{"formula": "CaSnGeO5", "sg": "No. 15", "xc": "rigid-ion Morse (force field)", "volume [Å³ per atom]": 13.2}
{"formula": "CuAl7", "sg": "R-3m", "xc": "EAM (force field)", "volume [Å³ per atom]": 16.1}
{"formula": "cubic gallium monoarsenide", "lab value": "volume = 22.59 Å³/atom (diffraction)", "xc": "LDA", "volume [Å³ per atom]": 22.2}
{"formula": "Ge5SiC2", "sg": "No. 156", "xc": "PET-OMAD-S (machine-learned potential)", "volume [Å³ per atom]": 16.5}
{"formula": "In3Sb3SeS8", "sg": "No. 8", "xc": "PBE+D3", "volume [Å³ per atom]": 24.1}
{"formula": "MgZn5GaAl3O12", "sg": "No. 8", "xc": "PBE", "volume [Å³ per atom]": 11.0}
{"formula": "InAlAsSb", "sg": "No. 160", "xc": "PBEsol", "volume [Å³ per atom]": 28.5}
{"formula": "LaPt5", "sg": "No. 191", "lab value": "volume = 18.42 Å³/atom (diffraction)", "xc": "optB88-vdW", "volume [Å³ per atom]": 19.1}
{"formula": "Cd8Zn3HgS2Se10", "sg": "No. 1", "xc": "PET-OMat-S+D3(BJ) (machine-learned potential)", "volume [Å³ per atom]": 26.6}
{"formula": "chalcopyrite copper indium ditelluride", "lab value": "volume = 29.33 Å³/atom (diffraction)", "xc": "r²SCAN", "volume [Å³ per atom]": 30.3}
{"formula": "Ga3Sb2P", "sg": "Cm", "xc": "PET-MAD-S 1.6 (machine-learned potential)", "volume [Å³ per atom]": 25.7}
{"formula": "CrWB2", "sg": "Amm2", "xc": "LDA", "volume [Å³ per atom]": 9.1}
{"formula": "TiCo", "sg": "No. 123", "xc": "PET-OMat-S (machine-learned potential)", "volume [Å³ per atom]": 13.3}
{"formula": "AlGa3N4", "sg": "No. 156", "xc": "PET-OMat-S+D3(BJ) (machine-learned potential)", "volume [Å³ per atom]": 11.2}
{"formula": "InBiGaAlSb4", "sg": "No. 82", "xc": "optB86b-vdW", "volume [Å³ per atom]": 34.4}
{"formula": "InGa4Sb5", "sg": "No. 160", "xc": "PBE", "volume [Å³ per atom]": 31.3}
{"formula": "Ca2SrPBi", "sg": "P4/mmm", "xc": "PBE", "volume [Å³ per atom]": 32.6}
{"formula": "NaKH2", "sg": "No. 123", "xc": "MACE-MPA-0 (machine-learned potential)", "volume [Å³ per atom]": 18.7}
{"formula": "LiFeP", "sg": "No. 129", "xc": "PET-OMat-S (machine-learned potential)", "volume [Å³ per atom]": 13.3}
{"formula": "α-elemental tin", "lab value": "volume = 34.19 Å³/atom (diffraction)", "xc": "PET-MAD-S 1.6 (machine-learned potential)", "volume [Å³ per atom]": 35.6}
{"formula": "RhTaO4", "sg": "No. 109", "xc": "PBEsol", "volume [Å³ per atom]": 11.1}
{"formula": "NbTe4 (niobium tetratelluride)", "sg": "No. 124", "lab value": "volume = 28.88 Å³/atom (diffraction)", "xc": "PET-OMat-S (machine-learned potential)", "volume [Å³ per atom]": 30.0}
{"formula": "MnP-type iridium monosilicide", "sg": "No. 62", "lab value": "volume = 13.99 Å³/atom (diffraction)", "xc": "MACE-MPA-0 (machine-learned potential)", "volume [Å³ per atom]": 14.4}
{"formula": "TiWAsP", "sg": "No. 44", "xc": "PET-OMAD-S (machine-learned potential)", "volume [Å³ per atom]": 15.2}
{"formula": "InAlO3", "sg": "No. 155", "xc": "PBEsol", "volume [Å³ per atom]": 10.6}
{"formula": "In2GaAl3N6", "sg": "No. 157", "xc": "r²SCAN", "volume [Å³ per atom]": 12.2}
{"formula": "Zn2SiGeAs4", "sg": "No. 82", "xc": "PET-OMAD-S+D3(BJ) (machine-learned potential)", "volume [Å³ per atom]": 21.2}
{"formula": "L10 CuNi", "xc": "MACE-MPA-0 (machine-learned potential)", "volume [Å³ per atom]": 11.5}
{"formula": "Al2InB3SbAs5", "sg": "Cm", "xc": "PBEsol", "volume [Å³ per atom]": 19.5}
{"formula": "K4Na4Si3GeAs8", "sg": "No. 5", "xc": "PBE", "volume [Å³ per atom]": 28.2}
{"formula": "Hf4Sn3", "sg": "P6/mmm", "xc": "PBEsol", "volume [Å³ per atom]": 21.5}
{"formula": "TiSn3S8", "sg": "No. 166", "xc": "PBEsol", "volume [Å³ per atom]": 22.3}